First-principles data

[DFT-LDA] GaAl3AsSb3 in Cm, +2% biaxial strain in the (100) plane, other dimensions held (remark: doubtful: the gap is so narrow that the bands may be inverted): electron band mass = 0.04 mₑ
[GGA-PBEsol] Sn2NiCu2Ag3 in #160: length of lattice vector a = 4.473 Å, lattice parameter c = 22.09 Å, mass density = 9.721 g/cm³, mean NN distance = 2.672 Å, d_min(Ag–first shell) = 2.667 Å, distance from silver to the furthest atom in its first coordination sphere = 3.291 Å
[r2SCAN+D3(BJ)] 2H-silicon carbide, initial structure: wurtzite: ΔEf = -0.38 eV per atom; vs observed: SiC (β, F-43m): formation enthalpy -65.27 kJ/mol (298.15 K)
[SevenNet-0 (machine-learned potential)] Ag (silver) in #225: average volume per atom = 18.1 Å3/atom; vs observed: volume 17.06 Å³/atom (diffraction)
[HSE] SnRuSr2O6 in #123: highest spin magnetic moment among all atomic sites = 1.477 μ_B
[LAK] SnZrBa2O6 in #123, under biaxial strain of +3.6% in the (110) plane: harmonic average of the effective mass of holes over crystal directions = 1.354 mₑ, strain energy = 33.18 meV/atom, direction-averaged in-plane stress σip (positive for tension) = 9.698 GPa
[r²SCAN] zinc-blende InSb in F-43m, -1.2% uniaxial strain along [111]: average volume per atom = 35.0 Å3/atom; vs observed: unstrained InSb (F-43m): volume 33.85 Å³/atom (diffraction)
[GGA-PBEsol] AlInGa2P4 in #156, P3m1 site ordering, fraction of unlike pairs = 10%: energy difference ΔE with respect to the P3m1 arrangement having 40% dissimilar-atom pairs = -1.470 meV/atom
[DFT-LDA] Cu2SnGeO6 in R3: highest spin magnetic moment among all atomic sites = 0.629 μ_B
[SevenNet-l3i5 (machine-learned potential)] beta-PbO2 in P42/mnm: average volume per atom = 14.7 Å3/atom; vs observed: volume 13.88 Å³/atom (diffraction)
[rev-vdW-DF2] MoVSe3Te in #156: highest spin magnetic moment among all atomic sites = 0.768 μ_B
[r²SCAN] Zr2LiS4 in #12, -3.6% biaxial strain in (100), no Poisson relaxation: mean NN distance = 2.537 Å, d_min(S–first shell) = 2.529 Å, distance from sulfur to the furthest atom in its first coordination sphere = 2.581 Å
[GGA-PBE] Co2OS in #187, at a pressure of 2.5 GPa: average volume per atom = 10.3 Å3/atom
[optB86b-vdW] GaInS2 in #187: average volume per atom = 24.1 Å3/atom
[DFT-LDA] Pb2AlNbO6 in P4/mmm, +1.5% biaxial strain in the (001) plane (remark: doubtful): strain energy = 5.855 meV/atom
[GGA-PBEsol] VLiF5 in #15, FM state (remark: doubtful): highest spin magnetic moment among all atomic sites = 0.941 μ_B